DFT results

According to HISS, Ga2AlP3 (gallium aluminum phosphide) [Cmc21] has a calculated min. direct gap of 2.895 eV.

According to HSE, Ba3AlO4F [I4/mcm] has a calculated min. direct gap of 5.479 eV and a harmonic mean of the directional hole effective masses of 1.797 mₑ.

At the GGA-PBEsol level, LiTiPtIn [F-43m] shows a calculated min. direct gap of 1.386 eV.

According to HSE, cubic double perovskite strontium aluminum niobate ((110) biaxial strain, ε∥ = +1%, ε⊥ = 0) has a calculated min. direct gap of 4.434 eV.

At the HSE level, Pt2SSe [P-4m2] (-3% strain along [110], no Poisson relaxation) shows a calculated min. direct gap of 1.529 eV, a strain-induced change in total energy of 7.880 meV/atom and an applied uniaxial stress (σ > 0 for tension) of -4.186 GPa.

At the LDA level, InGaAlP3 (indium gallium aluminum phosphide) [Cmc21] shows a calculated min. direct gap of 1.222 eV.

According to HSE, Ga5Al2P3Sb4 [R3m] (3 GPa) has a calculated min. direct gap of 0.226 eV.

According to MN15-L, Ba2AlSbO6 [Fm-3m] has a calculated min. direct gap of 2.953 eV.

Experimentally, Li0.5Ag0.5GaSe2 (alloy, I-42d) has a band gap of 2.2 eV. According to DD-RSH-CAM, LiAgGa2Se4 (lithium silver gallium selenide) [I-4] has a calculated min. direct gap of 2.779 eV.

At the RS-DDH level, ScAlN2 [P3m1] (+1% biaxial strain in the (11-20) plane) shows a calculated min. direct gap of 4.537 eV.

According to HSE06+D3(BJ), H4SnP2F2 [C2/m] (biaxial ε∥ = -1%, (001) plane) has a calculated min. direct gap of 2.454 eV, a strain-induced change in total energy of 0.601 meV/atom and an average in-plane stress (tensile positive) of -0.700 GPa.

According to HSE, Sr2ScAuO6 (strontium scandium gold oxide) [Fm-3m] has a calculated min. direct gap of 3.382 eV, a G_Hill of 91.83 GPa, a Young's modulus (Voigt–Reuss–Hill average) of 231.4 GPa, a second-order elastic constant C11 of 315.4 GPa, a second-order elastic constant C12 of 83.36 GPa and a second-order elastic constant C44 of 78.49 GPa.